CdCl2 [R-3m] by PET-OMat-S+D3(BJ) (machine-learned potential) → minimum optical phonon frequency ω_min at the Γ point (imaginary modes negative) 124.4 cm^-1
Mg2SnSiO6 [R3] by r²SCAN0 → calculated VBM–CBM gap 6.58 eV
Sn4Ge7Si [P3m1], -1.6% biaxial strain in the (0001) plane by PET-OMAD-S (machine-learned potential) → strain energy per atom 4.362 meV atom⁻¹, half-trace of the in-plane stress tensor (compression negative) -1.698 GPa
Mg2CdAsP [Pmm2], -3.6% uniaxial strain along [010] by GGA-PBEsol → unit-cell parameter a 3.856 Å, unit-cell parameter b 3.717 Å, unit-cell parameter c 20.91 Å, crystal density 4.436 g cm⁻³, average nearest-neighbor distance 2.643 Å, shortest bond length from As to its first coordination sphere 2.675 Å
Ge2Ga2Te5 [R3m], +1.5% biaxial strain in the (0001) plane by rev-vdW-DF2 → volume per atom 27.7 Å³ per atom
titanium orthosilicate [P6_3mc] by GGA-PBE → crystal density 1.850 g cm⁻³, average nearest-neighbor distance 1.662 Å, unit-cell parameter a 5.624 Å
NiAs-type CrTe [P63/mmc] by GGA-PBE → total magnetic moment per atom 1.95 μB per atom [experiment: saturation moment per atom = 1.065 μB (10 K, magnetisation against field)]
Y-Ni-Al compound YNiAl [P-62m] by PET-OMat-S (machine-learned potential) → ΔH_f -0.61 eV/atom
strontium calcium zirconium oxide SrCaZr2O6 [Imm2] by rigid-ion Morse (force field) → Debye temperature from elastic constants 589.3 K
In5GaAs6 [Pm], +0.75% biaxial strain in the (010) plane by GGA-PBE → volume per atom 28.8 Å³ per atom
Cu4SbAs [P4mm], +1.5% biaxial strain in the (001) plane by GGA-PBE → calculated VBM–CBM gap 0.00 eV
cinnabar-type CdTe [P3121], +1.5% biaxial strain in the (0001) plane, other dimensions held by GGA-PBE (remark: doubtful) → strain energy per atom 2.984 meV atom⁻¹
sodium nickel boride NaNi3B [P6/mmm] by GGA-PBE → unit-cell parameter a 5.141 Å, unit-cell parameter c 5.085 Å
LaScBr4Cl2 [Pm], +0.75% uniaxial strain along [001] by GGA-PBEsol (remark: doubtful: it relaxed to a cell whose proportions differ from the given one's by over 8%) → volume per atom 29.3 Å³ per atom
KHF2 [I4/mcm], +2.4% biaxial strain in the (110) plane, other dimensions held by LDA → strain energy per atom 2.565 meV atom⁻¹, half-trace of the in-plane stress tensor (compression negative) 2.031 GPa
Ru-Ir-Ni compound RuIrNi [I4mm] by GGA-PBEsol (remark: doubtful) → unit-cell parameter c 10.76 Å